Calculated properties

SrMg2Bi2 (P-3m1) was studied in GW (G0W0@LDA), where its calculated VBM–CBM gap equals 1.07 eV.
MgO (-0.5% biaxial strain parallel to (001)) was studied in hybrid DFT (HSE06), where its calculated VBM–CBM gap equals 6.49 eV. When unstrained MgO (rock salt, Fm-3m) is measured, the band gap is 7.7 eV.
Co2IrAl3 (P-3m1) was studied in DFT-PBEsol, where its calculated VBM–CBM gap equals 0.00 eV.
NiAs-type IrSn (+0.8% biaxial strain parallel to (0001)) was studied in DFT (LDA), where its calculated VBM–CBM gap equals 0.00 eV.
Within GW (G0W0@PBE), rock-salt BaSe (Fm-3m) (ε_[110] = -1.5%, uniaxial) is found to have a calculated VBM–CBM gap of 3.04 eV. When unstrained BaSe (Fm-3m) is measured, the band gap is 3.6 eV.
Within HSE06@PBE, rutile SnO2 (P42/mnm) is found to have a calculated VBM–CBM gap of 2.72 eV. Measurements on it find a band gap of 3.5 eV (approximate).
Within HSE06@PBE, NaCl (in the unit cell of AgCl) is found to have a calculated VBM–CBM gap of 6.85 eV. In the lab, unstrained NaCl (Fm-3m) shows a band gap of 8.97 eV.
antifluorite K2Te was studied in DFT (r2SCAN), where its calculated VBM–CBM gap equals 2.62 eV.
SrAs2O6 (P-31m) was studied in HSE06@PBE, where its calculated VBM–CBM gap equals 5.30 eV.
Na2HgO2 (I4/mmm) (under an applied pressure of 2.5 GPa) was studied in HSE06@PBE, where its calculated VBM–CBM gap equals 2.98 eV.
Within DFT-PBE, BaPb3Se4 (Pm-3m) is found to have a calculated VBM–CBM gap of 0.66 eV.
Within optB88-vdW, B2 RuAl (Pm-3m) (+0.8% biaxial strain parallel to (001)) is found to have a calculated VBM–CBM gap of 0.00 eV. Experiment gives unstrained RuAl (Pm-3m) a band gap of 0 eV (metallic, no gap).
BaS3 (P-42_1m) (-3% biaxial strain parallel to (110)) was studied in DFT-PBEsol, where its calculated VBM–CBM gap equals 1.18 eV. As measured, BaS3 (P-421m) has a band gap of 2.51 eV (nanostructure, diffuse reflectance).
ordered Cd0.5Zn0.5Te (P-4m2) was studied in DFT-PBE, where its calculated VBM–CBM gap equals 0.71 eV.
Li2AuSn (F-43m) was studied in optB88-vdW, where its calculated VBM–CBM gap equals 0.00 eV.
Within PBE0@PBE, InAl2N3 (P-3m1) is found to have a calculated VBM–CBM gap of 4.56 eV.
Zr2TiN (P63/mmc) was studied in DFT (r2SCAN), where its calculated VBM–CBM gap equals 0.00 eV.
Within HSE06@PBE, zinc-blende GaAs (F-43m) is found to have a calculated VBM–CBM gap of 1.13 eV. When it is measured, the band gap is 1.4 eV (zincblende).
Within GW (G0W0@PBEsol), BaMg2P2 (P-3m1) is found to have a calculated VBM–CBM gap of 1.84 eV.
rock-salt KBr was studied in DFT-PBEsol, where its calculated VBM–CBM gap equals 4.36 eV. Experiment gives it a band gap of 7.4 eV (rock salt, mostly low-temperature values).
Within HSE06@PBE, CdZn2Te3 (I-4m2) is found to have a calculated VBM–CBM gap of 1.86 eV.
Within DFT (LDA), epsilon-FeSi (P2_13) (under an applied pressure of 8 GPa) (remark: doubtful: the gap is so narrow that the bands may be crossed or inverted) is found to have a calculated VBM–CBM gap of 0.11 eV. Measurements on FeSi (cubic B20, P213) at ambient pressure find a band gap of 0.07 eV (single crystal, infrared reflectivity).
Within DFT-PBEsol, OsO2 (P4_2/mnm) ((110) plane strained biaxially by -4.5%, remaining dimensions unchanged) is found to have a calculated VBM–CBM gap of 0.00 eV.
Au2CuIn (P3m1) was studied in WC, where its calculated VBM–CBM gap equals 0.00 eV.